Benchmark for PrCoO3 (Pnma)

Density: calculated: r²SCAN+U 7.22 g/cm³ | expt.: 7.575 g/cm³ (perovskite, from unit-cell volume)
Volume: calculated: r²SCAN+U 11.39 Å³/atom | expt.: 10.89 Å³/atom (diffraction)